We ran r²SCAN+SOC on InAlTe3 in Cc and found that its calculated VBM–CBM gap is 1.08 eV. We ran DFT-PBEsol on Na2YBiSe4 in P2/m and found that its static k value is 21.5. We ran DFT (r2SCAN) on FeCo5Al3Si3 in Imm2 (remark: doubtful) and found that its net magnetic moment μ is 0.21 μ_B/atom. When NiAu2CuSn2 in Immm is calculated with DFT (r2SCAN), the minimum optical phonon frequency ω_min at the Γ point (imaginary modes negative) is 51.00 cm⁻¹. When SrAgO2 in C2/m (uniaxial [001] strain of +1.2%) is calculated with r²SCAN+D3(BJ), the strain energy is 0.595 meV/atom and the σ (uniaxial, tension positive) is 1.051 GPa. We ran HISS on Sr3Ca3Ga4As8 in C2 and found that its mean atomic volume is 25.6 Å³ per atom. When Zn4Se2STe in Pm is calculated with PET-OMat-S (machine-learned potential), the formation energy from the elements is -0.64 eV atom⁻¹. We ran MGGAC on Sr4HfPbO8 in P2/m and found that its electron effective mass is 0.55 m_0. When Rb2YScSe4 in P2/m (uniaxial [001] strain of +1.2%) is calculated with GW (G₀W₀@PBEsol), the calculated minimum direct energy gap is 3.014 eV. We ran DFT (r2SCAN) on Ga2Al2N3As in Pmm2 and found that its mean atomic volume is 13.3 Å³ per atom. When Y2Au2Te in P-6m2 is calculated with DFT (r2SCAN), the mean atomic volume is 26.7 Å³ per atom. We ran DFT-PBEsol on Ti5AgAl4 in P4/mmm (remark: doubtful: the average over energy may be far from the value at the Fermi level itself, and can even change the other way) and found that its DOS within ~0.2 eV of EF is 0.901 states/eV per atom. We ran PET-OMAD-S (machine-learned potential) on CsRbCa2AsSb in P4mm and found that its bulk modulus K is 19 GPa. We ran rVV10 on Cd4Br5Cl3 in Pm and found that its bulk modulus K is 23 GPa. We ran hybrid DFT (HSE06) on BaSrSn2N4 in I-4 (uniaxial [110] strain of +0.5%) and found that its calculated minimum direct energy gap is 2.268 eV. We ran hybrid DFT (HSE06) on PbHg2ZnTe4 in R3m (on the lattice of CdHg2ZnTe4) and found that its calculated VBM–CBM gap is 0.77 eV. We ran DFT (r2SCAN) on ScPd2 in Fddd and found that its mean atomic volume is 16.6 Å³ per atom. When VRuSi in P63/mmc is calculated with DFT (r2SCAN), the calculated density is 7.723 g/cm3, the mean nearest-neighbour (NN) spacing is 2.461 Å, the lattice parameter along the a axis is 4.230 Å, the c is 4.997 Å and the average nearest-neighbor distance at the 7-coordinate Ru site is 2.544 Å. When half-Heusler YPdSb (-2.4% (001) biaxial strain) is calculated with DFT (LDA), the strain energy is 15.12 meV/atom and the average in-plane stress (tensile positive) is -4.609 GPa. When ZnMnF6 in R-3 (in the unit cell of ZnIrF6) is calculated with MACE-MPA-0 (machine-learned potential) (remark: without LO-TO splitting), the top zone-centre optical mode is 548 cm⁻¹. When Lu3Pd6Ag2Au in C2/m is calculated with r²SCAN+SOC, the calculated VBM–CBM gap is 0.00 eV. We ran SevenNet-0 (machine-learned potential) on FeCuZn6 in P4/mmm (remark: not the ground state) and found that its elastic stiffness constant C44 is 23.42 GPa, its Poisson's ratio from the Hill-averaged bulk and shear moduli is 0.411, its polycrystalline P-wave velocity is 4.089 km s⁻¹, its transverse wave speed cT in a polycrystalline solid is 1.586 km s⁻¹ and its Debye characteristic temperature from elastic data is 224.0 K. Measurements on PbO (P4/nmm) find a smallest direct gap of 2.84 eV (300 K, optical absorption). When plumbous oxide in Pnma is calculated with hybrid DFT (HSE06), the calculated minimum direct energy gap is 2.799 eV. We ran EV93 on Sr6SSe3Te2 in C2/m and found that its direction-averaged hole mass mh (harmonic mean) is 0.502 m_0. When Hf2SnNbSe8 in P3m1 is calculated with PBEsol+DMFT, the maximum PM-phase persistent d-shell moment is 0.295 μB, the maximum instantaneous local moment of a d shell is 1.723 μB and the mass enhancement factor is 1.212. When PtAgZn2 in Fm-3m is calculated with AM05 (remark: without LO-TO splitting), the top zone-centre optical mode is 195 cm⁻¹. When Ga3BP4 in Amm2 is calculated with M08-SO, the calculated minimum direct energy gap is 3.557 eV. When Mg3Ti2Ru in P4/mmm (in the unit cell of Mg3Sc2Ru) is calculated with TM, the DOS within ~0.2 eV of EF is 1.031 states/eV per atom. When Zr2TiCu in P4/mmm ((100)-plane biaxial strain: +3%, cell clamped out of plane) is calculated with SevenNet-0 (machine-learned potential) (remark: without LO-TO splitting), the top zone-centre optical mode is 145 cm⁻¹. When Hf2Ti2CN3 in Cmmm is calculated with hybrid DFT (HSE06), the calculated VBM–CBM gap is 0.00 eV. We ran SevenNet-l3i5 (machine-learned potential) on Sr2CN2F2 in P-3m1 (uniaxial [1-100] strain of +1%) (remark: without LO-TO splitting) and found that its top zone-centre optical mode is 2132 cm⁻¹. We ran PET-MAD-S 1.6 (machine-learned potential) on LaInF6 in Fm-3m ((001)-plane biaxial strain: +2%, cell clamped out of plane) and found that its minimum optical phonon frequency ω_min at the Γ point (imaginary modes negative) is 40.91 cm⁻¹.